Pd4Se (space group P-421c), (001) surface, 11.3 Å film by r2SCAN -> density of states N(E) averaged over approximately EF ± 0.2 eV 0.591 states/eV per atom
triclinic RuP₄ by PET-OMAD-S (machine-learned potential) -> average volume per atom 15.3 Å3/atom; vs experiment: volume = 15.44 Å³/atom (diffraction)
FePt₂Ni (space group P4/mmm), (110) face, 3.8-Å-thick slab by LDA -> net magnetization 1.22 μ_B/atom
FePtNi6 (space group P4/mmm) by LDA -> density of states N(E) averaged over approximately EF ± 0.4 eV 1.243 states/eV per atom, spin polarisation near the Fermi level -43.93 %, largest on-site spin moment 2.787 μB
W2Co3Mo3 (space group C2) by PBEsol -> theoretical density 12.78 g/cm3, mean nearest-neighbour distance 2.506 Å, a-axis length 5.135 Å, b-axis length 8.513 Å, c-axis length 5.247 Å, cell angle beta (conventional cell) 109.4 °
ScAgGe (space group P6̄2m), (101̄0) face, 9.8-Å-thick slab by PBEsol -> density of states N(E) averaged over approximately EF ± 0.2 eV 0.607 states/eV per atom
TeSe5 (space group P1), neutral Te vacancy, 30-atom cell by PBE -> mean outward displacement of first-shell atoms from the defect site -0.284 Å, largest displacement of a host atom 0.377 Å
Pd12In3Pb (space group Im-3m) by LDA -> average volume per atom 15.5 Å3/atom
rock-salt NaF (space group Fm3̄m), (001) face, 11.3-Å-thick slab by HSE06@PBE -> calculated band gap Eg 7.85 eV; vs experiment: bulk NaF (Fm-3m): band gap = 11.9 eV
Ni2CuSn (space group Ama2), (010) surface, 9.2 Å film by PBE -> density of states N(E) averaged over approximately EF ± 0.2 eV 0.717 states/eV per atom
YAuO₂ (space group P6₃/mmc), neutral Y-on-Au antisite, (0001) biaxial strain ε = -1.5%, 32-atom cell, relative to the pure elements by PBE -> E_form -2.42 eV
TiTaC (space group Imma), (110) surface, 6.5 Å film by PBE -> density of states N(E) averaged over approximately EF ± 0.2 eV 0.627 states/eV per atom
NdMn6Ge6 (space group P6/mmm) by MACE-MPA-0 (machine-learned potential) -> ΔHf -0.31 eV per atom
fcc Cu, (111) face, 22.7-Å-thick slab by PBEsol -> mean nearest-neighbour distance 2.516 Å, vertical distance between the film's topmost and bottommost nuclei 20.56 Å, shortest interatomic contact 2.508 Å
lautite (CuAsS), (100) face, 5.6-Å-thick slab by PBEsol -> electron affinity χ 4.23 eV
KSbO₃ (space group R3̄) by r2SCAN -> calculated direct gap Eg,dir 3.799 eV
Pt₁₀Cd₂AsP (space group I4/mmm) by PBE -> average volume per atom 16.4 Å3/atom
HfZrSSe₃ (space group Pm) by SevenNet-l3i5+D3(BJ) (machine-learned potential) -> minimum optical phonon frequency ω_min at the Γ point (imaginary modes negative) 64.18 cm-1
YNb₂V₄Sn₆ (space group C222) by PET-OMAD-S (machine-learned potential) -> GH 77.45 GPa, Young's modulus E in the Hill approximation 192.1 GPa, maximum phonon frequency at Γ (simulation cell) 271.8 cm-1, alloy formation enthalpy from the P6/mmm parent compounds YNb₆Sn₆ and YV₆Sn₆ 16.43 meV/atom, ν (Hill average) 0.240, polycrystalline longitudinal elastic wave velocity vl 5.315 km/s
TiSb₂ (space group I4/mcm) by PBEsol -> density of states N(E) averaged over approximately EF ± 0.4 eV 0.414 states/eV per atom
TeSO₆ (space group R3̄) by LDA -> calculated largest gap near EF 1.182 eV, calculated energy gap between occupied and unoccupied states 1.182 eV
HfB2 (space group P-3m1), neutral B vacancy, 54-atom cell, B-rich by PBEsol -> E_form 3.48 eV
CaMoO₄ (space group I4₁/a), (001) face, 8.3-Å-thick slab by LDA -> mean nearest-neighbour distance 1.858 Å, vertical distance between the film's topmost and bottommost nuclei 7.315 Å, shortest interatomic contact 1.742 Å
GaAl₂P₂As (space group P3m1), (112̄0) face, 3.9-Å-thick slab by PBEsol -> mean nearest-neighbour distance 2.313 Å, vertical distance between the film's topmost and bottommost nuclei 2.619 Å, shortest interatomic contact 2.282 Å
rutile-type SiO₂, (001) face, 5.4-Å-thick slab by PBEsol -> ionization potential (IP) 7.96 eV; vs experiment: SiO2 (amorphous): ionisation energy = 9.4 eV
Al₆P₅As (space group Pmm2), neutral H interstitial, 24-atom cell, μi = μi(pure element) by PBE -> E_form 1.89 eV
CuAuSn (space group I4/mmm), (001) face, 6.5-Å-thick slab by PBE (remark: doubtful) -> density of states N(E) averaged over approximately EF ± 0.2 eV 0.325 states/eV per atom
Al5PSb4 (space group Imm2) by PBEsol -> average volume per atom 27.3 Å3/atom
Cd₄S₃Se (space group P4̄3m), neutral S-on-Se antisite, 32-atom cell, μi = μi(pure element) by LAK (remark: doubtful: it includes the strain energy of another functional's geometry) -> E_form -0.33 eV
2H-AgCoO₂ by PBEsol -> a-axis length 2.843 Å, c-axis length 12.24 Å, theoretical density 7.706 g/cm3, mean nearest-neighbour distance 1.949 Å, shortest interatomic contact 1.894 Å
TiMoS2Te2 (space group P3m1) by rev-vdW-DF2 -> a-axis length 3.430 Å, c-axis length 13.06 Å
PbCdS₂ (space group P4/mmm) by MACE-MPA-0 (machine-learned potential) -> average volume per atom 24.1 Å3/atom